Formula, Space group, Case, Functional, Result, measured
Pb3SnGe4, "P3m1, trigonal", -, PET-MAD-S 1.6 (machine-learned potential), elastic constant C44 16.92 GPa; Poisson's ratio (Voigt–Reuss–Hill average) 0.325; longitudinal wave speed c_L in a polycrystal 3.144 km s⁻¹; transverse elastic wave velocity in the polycrystal 1.601 km s⁻¹; elastic Debye temperature θ_D 169.6 K, -
CaC2-type barium peroxide, -, -3% biaxial strain in the (110) plane, DFT (r2SCAN), atomic volume 15.9 Å³ per atom, unstrained BaO2 (I4/mmm): volume 16.33 Å³/atom (diffraction)
GaZnY2, "Amm2, orthorhombic", -, DFT (r2SCAN), mass per unit volume 5.497 g/cm³; average distance from each atom to its closest neighbor 2.864 angstrom; cell parameter a 4.321 angstrom; unit-cell parameter b 3.906 angstrom; c-axis lattice parameter 11.20 angstrom; mean distance between the gallium site and the 2 closest atoms 2.705 angstrom, -
MgZr2ScN, "P4/mmm, tetragonal", -, DFT (r2SCAN), mass per unit volume 4.816 g/cm³; average distance from each atom to its closest neighbor 2.437 angstrom; cell parameter a 4.521 angstrom; c-axis lattice parameter 4.482 angstrom; mean distance between the magnesium site and the 12 closest atoms 3.188 angstrom, -